Calculated properties

cubic AlGa$_3$N$_4$ in P-43m, cubic by PBEsol => volume per atom 11.1 A^3/atom
orthorhombic GeSi$_3$O$_8$ in Pmmm, orthorhombic, P = 15 GPa by LDA => volume per atom 7.7 A^3/atom
tetragonal NiRu in P4/mmm, tetragonal by WC => volume per atom 12.0 A^3/atom
cubic palladium diselenide by rev-vdW-DF2 => volume per atom 20.1 A^3/atom; vs observed: PdSe2 (Pbca): volume = 21.20 Å³/atom (diffraction)
rhombohedral TaWC$_2$ in R-3m, rhombohedral by SevenNet-l3i5 (machine-learned potential) => volume per atom 10.9 A^3/atom
epsilon-tantalum nitride in P-62m, hexagonal, -3% (0001) biaxial strain by revTPSS => volume per atom 10.9 A^3/atom; vs observed: unstrained TaN (P-62m): volume = 11.34 Å³/atom (diffraction)
B2 NiAl in Pm-3m by PBE => volume per atom 12.1 A^3/atom; vs observed: volume = 11.96 Å³/atom (diffraction)
Fe3PdNi2 in C2/m by PET-OMat-S (machine-learned potential) => volume per atom 12.2 A^3/atom
rhombohedral WMoS$_4$ in R3m, rhombohedral, +3% uniaxial deformation along [11-20] by PBE+D3(BJ) => volume per atom 17.5 A^3/atom
rhombohedral HgAsSe$_2$ in R-3m, rhombohedral by PET-OMat-S (machine-learned potential) => volume per atom 23.9 A^3/atom
hexagonal TaWS$_4$ in P-6m2, hexagonal, +2% (0001) biaxial strain by rev-vdW-DF2 => volume per atom 19.4 A^3/atom
tetragonal TaPtGe in P4/nmm, tetragonal by PBE => volume per atom 17.4 A^3/atom